DFT results

Calculations on tantalum tungsten boride (TaW3B4) [Pmm2] with GAM yield an average volume per atom of 10.3 A^3/atom. With r2SCAN+SOC, we obtain for LaW2Si2C [P4/mmm] an average volume per atom of 16.4 A^3/atom. Calculations on W2NbC2Si [Amm2] with MACE-MPA-0 (machine-learned potential) yield an average volume per atom of 12.5 A^3/atom. With HSE06 hybrid DFT, we obtain for intermetallic TiNbMnRu [Cmm2] an average volume per atom of 14.2 A^3/atom. Calculations on intermetallic WCo2Ni [I4/mmm] with DFT-LDA yield an average volume per atom of 11.0 A^3/atom. Calculations on GaAlAsSb [Pmm2] (-2.4% biaxial strain in the (001) plane) with DFT-LDA yield an average volume per atom of 24.5 A^3/atom. Calculations on SrTe2O6 [R3] with MACE-MPA-0+D3(BJ) (machine-learned potential) yield an average volume per atom of 15.1 A^3/atom. Calculations on fergusonite LaNbO4 (-1% biaxial strain in the (010) plane) with DFT (PBEsol) yield an average volume per atom of 13.4 A^3/atom. In experiments on unstrained LaNbO4 (C2/c), the volume is 13.95 Å³/atom (diffraction). With PET-OMat-S (machine-learned potential), we obtain for CdGeAsSb [Cc] (+1% biaxial strain in the (100) plane) an average volume per atom of 29.9 A^3/atom. Calculations on Cd2SnGeN4 [I-4] with HSE06 hybrid DFT yield an average volume per atom of 14.2 A^3/atom. With HSE06+D3(BJ), we obtain for Sb4Se4TeS [P2/m] (-1% biaxial strain in the (001) plane) an average volume per atom of 25.5 A^3/atom. With DFT-LDA, we obtain for Sb2O2S [P21/m] an average volume per atom of 19.4 A^3/atom. Calculations on intermetallic LuPd2Au [C2/m] with HSE06 hybrid DFT yield an average volume per atom of 17.3 A^3/atom. With r2SCAN+rVV10, we obtain for ZrSSe [P21/m] an average volume per atom of 24.4 A^3/atom. With DFT-LDA, we obtain for InSe [Pnnm] (remark: doubtful: it relaxed to a cell whose proportions differ from the given one's by over 8%) an average volume per atom of 24.5 A^3/atom. With TM, we obtain for GaAlBAs3 [P3m1] (at 2.5 GPa) an average volume per atom of 19.0 A^3/atom. With r2SCAN meta-GGA, we obtain for calcium chloride (CaCl2) [Fm-3m] an average volume per atom of 25.1 A^3/atom. Experiment gives CaCl2 (Pnnm) a volume of 28.09 Å³/atom (diffraction). With r2SCAN+D3(BJ), we obtain for As4Se2S [R-3m] (at 1.5 GPa) an average volume per atom of 21.4 A^3/atom. Calculations on sodium oxide (NaO) [P63/mmc] with HSE06 hybrid DFT yield an average volume per atom of 12.5 A^3/atom. As measured, NaO (P-62m) has a volume of 12.48 Å³/atom (diffraction). Calculations on TiSi2-type RuAl2 (-1% biaxial strain in the (100) plane) with DFT (PBEsol) yield an average volume per atom of 13.5 A^3/atom. Calculations on intermetallic CaNiCu4 [P-6m2] with BLYP yield an average volume per atom of 15.7 A^3/atom. Calculations on cadmium sulfide (CdS) [Pmmn] with PET-OMat-S (machine-learned potential) yield an average volume per atom of 28.7 A^3/atom. In experiments on CdS (F-43m), the volume is 24.81 Å³/atom (diffraction). Calculations on YAgSe2 [C2/m] (-1% biaxial strain in the (010) plane) with SevenNet-l3i5 (machine-learned potential) yield an average volume per atom of 26.0 A^3/atom. With LAK, we obtain for MgZnSSe [Pmm2] (+2% biaxial strain in the (001) plane) an average volume per atom of 23.6 A^3/atom. With PET-OMat-S (machine-learned potential), we obtain for rock-salt HfN [Fm-3m] (-1% biaxial strain in the (111) plane) an average volume per atom of 11.5 A^3/atom. Experiment gives unstrained HfN (Fm-3m) a volume of 11.53 Å³/atom (diffraction). With r2SCAN meta-GGA, we obtain for barium gallium aluminum silicide (Ba4Ga4Al3Si) [I-42m] an average volume per atom of 27.9 A^3/atom. With DFT (PBEsol), we obtain for intermetallic Hf2ZrGa3Al6 [Fmmm] (at 4 GPa) an average volume per atom of 16.4 A^3/atom. Calculations on GaAl2PAs2 [P3m1] with PET-OMat-S (machine-learned potential) yield an average volume per atom of 22.7 A^3/atom. Calculations on intermetallic MgHfZn [I4mm] with HSE06 hybrid DFT yield an average volume per atom of 19.3 A^3/atom. Calculations on KTlPdClBr3 [Pm] with r2SCAN meta-GGA yield an average volume per atom of 33.3 A^3/atom. Calculations on Ba2STe [R3m] with DFT (PBEsol) yield an average volume per atom of 36.6 A^3/atom. With N12, we obtain for V4As2CN [P-3m1] an average volume per atom of 11.2 A^3/atom.